Computed values

[LAK] MoP in P-6m2, -1% biaxial strain in the (0001) plane: density of states within about 0.2 eV of the Fermi level = 0.343 states/eV per atom, mean Fermi velocity = 6.712 10⁵ m/s
[DFT-HSE06] BN in P-6m2: calculated band gap = 5.7 eV [measured: optical gap = 6.04 eV (deep-UV cryogenic micro-photoluminescence of the exciton)]
[DFT-PBEsol] cubic Ca₃GeO in Pm-3m, cubic, at the lattice parameters of Ca₃PbO (remark: doubtful: the gap is so narrow that the bands may be crossed or inverted): calculated band gap = 0.0 eV [measured: unstrained Ca3GeO (Imma): band gap = 0.8 eV (powder, diffuse reflectance)]
[DFT-PBE] tetragonal ZrSe₂ in I-42d, tetragonal: volume = 36 Å³ per atom
[PBE+D3(BJ)] tetragonal BaZrO₂I₂ in P4mm, tetragonal, at the lattice parameters of SrZrO₂I₂ (remark: doubtful): hole mass (harmonic mean over directions) = 0.664 m_e
[DFT-PBE] rhombohedral LiFeC₂O₆ in R32, rhombohedral, ε_[0001] = -1.5%, uniaxial: largest spin moment on one atom = 4.024 μB, energy relative to the unstrained cell = 1.052 meV/atom, uniaxial stress, positive in tension = -1.806 GPa
[MACE-MPA-0 (machine-learned potential)] rhombohedral Hf₂BO in R-3m, rhombohedral: bulk modulus = 160 GPa
[PET-OMat-S (machine-learned potential)] trigonal Cs₂HfZrBr₆ in P-3m1, trigonal: shear modulus (Hill average) = 8.04 GPa, Young's modulus (Hill average) = 20.39 GPa, elastic constant C11 = 17.82 GPa, elastic constant C12 = 7.31 GPa, elastic constant C13 = 9.69 GPa, elastic constant C33 = 61.80 GPa
[DFT-PBEsol] orthorhombic BiSbSeTe₂ in Imm2, orthorhombic: density of states within about 0.2 eV of the Fermi level = 0.649 states/eV per atom
[PET-MAD-S 1.6 (machine-learned potential)] orthorhombic Li₃BiO₄ in Pmn2₁, orthorhombic: lowest optical phonon at the zone centre (negative if imaginary) = 70.72 cm⁻¹
[PET-MAD-S 1.6 (machine-learned potential)] rh-In₂O₃, biaxially strained by -2.4% in the (0001) plane: energy relative to the unstrained cell = 15.81 meV/atom, mean in-plane stress, positive in tension = -8.364 GPa
[GFN1-xTB (tight binding)] orthorhombic CoNiSi₂ in Pmc2₁, orthorhombic, biaxially strained by -1.5% in the (010) plane: energy relative to the unstrained cell = 3.747 meV/atom, mean in-plane stress, positive in tension = -3.288 GPa